{"compound": "PtTiSe4", "space_group": "P-3m1", "system": "Ta incorporated on the Ti sublattice (Ta_Ti), 1 in every 4 substituted", "method": "r2SCAN+rVV10", "density of states within about 0.4 eV of the Fermi level [states/eV per atom]": 0.303}
{"compound": "ReMo3S8", "space_group": "Pm", "system": "2D slab, 2L", "method": "PBE", "remark": "doubtful", "work function [eV]": 4.23}
{"compound": "B1 YN(001) slab", "system": "9.7 Å slab", "method": "r2SCAN", "electron affinity [eV]": 2.60}
{"compound": "Hf2SSe3", "space_group": "P3m1", "system": "neutral S-on-Se antisite (S_Se) (site 3 of 3), calculated in a cell of 24 atoms", "method": "PBE+D3(BJ)", "mean outward shift of the defect site's first shell of neighbours [Å]": -0.024, "largest shift of a host atom [Å]": 0.024}
{"compound": "NiFe5(11-20) slab", "space_group": "R-3m", "system": "7.8 Å slab", "method": "PBE", "density of states within about 0.2 eV of the Fermi level [states/eV per atom]": 1.083, "spin polarisation near the Fermi level [%]": -56.40, "largest spin moment on one atom [μB]": 2.861}
{"compound": "Hf2Se3S3", "space_group": "Pm", "system": "2D slab, 2L", "method": "PBE+D3(BJ)", "remark": "doubtful: the gap is so narrow that the bands may be crossed or inverted", "calculated band gap [eV]": 0.03}
{"compound": "Pb3Sr", "space_group": "Pm-3m", "method": "r2SCAN", "density of states within about 0.4 eV of the Fermi level [states/eV per atom]": 0.406}
{"compound": "Ga5In3N8", "space_group": "P3m1", "method": "PET-OMat-S (machine-learned potential)", "elastic constant C44 [GPa]": 65.62, "Poisson's ratio (Hill average)": 0.268, "Vickers hardness (empirical estimate) [GPa]": 11.85}
{"compound": "rutile SnO2(100) slab", "system": "9.5 Å slab", "measured": "SnO2 (P42/mnm): electron affinity = 4.8 eV", "method": "PBEsol", "electron affinity [eV]": 6.44}
{"compound": "α-NiS(10-10) slab", "space_group": "P6_3/mmc", "system": "14.9 Å slab", "measured": "bulk NiS (hexagonal NiAs-type, low-temperature phase, P63/mmc): band gap = 0.15 eV (single crystal, optical reflectivity)", "method": "r2SCAN", "calculated band gap [eV]": 0.00}
{"compound": "GaScN2(11-20) slab", "space_group": "P3m1", "system": "8.4 Å slab", "method": "PBE", "calculated smallest direct gap [eV]": 1.948}
{"compound": "BiTl2SbSe4(010) slab", "space_group": "C2/m", "system": "10.5 Å slab", "method": "HSE06", "calculated smallest direct gap [eV]": 0.226}